Calculated properties

CaGe2O5 [Pbam]
functional: r2SCAN meta-GGA
rigidity modulus: 92 GPa
elastic modulus: 234 GPa

Y2Bi12O14(TeO3)4TeSe2 [Fmm2]
functional: r2SCAN+rVV10
rigidity modulus: 32 GPa
elastic modulus: 82 GPa

delafossite copper scandium oxide [R-3m]
functional: r2SCAN meta-GGA
rigidity modulus: 49 GPa
elastic modulus: 133 GPa

orthorhombic Sr2Si5N8 [Pmn21]
functional: r2SCAN meta-GGA
rigidity modulus: 97 GPa
elastic modulus: 245 GPa

hexagonal Ni3GaTe2 [P63/mmc]
functional: r2SCAN+rVV10
rigidity modulus: 29 GPa
elastic modulus: 75 GPa

W7Se6S8 [P-62c]
functional: r2SCAN+rVV10
rigidity modulus: 24 GPa
elastic modulus: 62 GPa

Hg2TeS [I-42d]
functional: r2SCAN+rVV10
rigidity modulus: 13 GPa
elastic modulus: 36 GPa

tetragonal CsCo2As2 [I4/mmm]
functional: r2SCAN meta-GGA
rigidity modulus: 38 GPa
elastic modulus: 91 GPa

monoclinic GdLu3O6 [Pm]
functional: r2SCAN meta-GGA
rigidity modulus: 74 GPa
elastic modulus: 194 GPa

hexagonal Sr2PrY2As4Br [P63/mmc]
functional: r2SCAN+rVV10
rigidity modulus: 35 GPa
elastic modulus: 87 GPa

cubic Sc2RuAl [Fm-3m]
functional: r2SCAN meta-GGA
rigidity modulus: 46 GPa
elastic modulus: 121 GPa

hexagonal Ti3Ru3AsP2 [P-6]
functional: r2SCAN+rVV10
rigidity modulus: 108 GPa
elastic modulus: 281 GPa

monoclinic Mg2Zr2WO6(BO3)2 [C2]
functional: r2SCAN meta-GGA
rigidity modulus: 86 GPa
elastic modulus: 220 GPa

tetragonal CuTe (copper monotelluride) [P4/nmm]
functional: r2SCAN+D4
rigidity modulus: 14.7 GPa
elastic modulus: 38.4 GPa

hexagonal rhenium diboride
functional: r2SCAN meta-GGA
rigidity modulus: 292 GPa
elastic modulus: 686 GPa
lab value: shear modulus 273 GPa (hexagonal ReB2 type, 295 K, resonant ultrasound spectroscopy), Young's modulus 661 GPa (hexagonal ReB2 type, 295 K, resonant ultrasound spectroscopy)

orthorhombic CaCuO3 [Pnma]
functional: r2SCAN meta-GGA
rigidity modulus: 54 GPa
elastic modulus: 145 GPa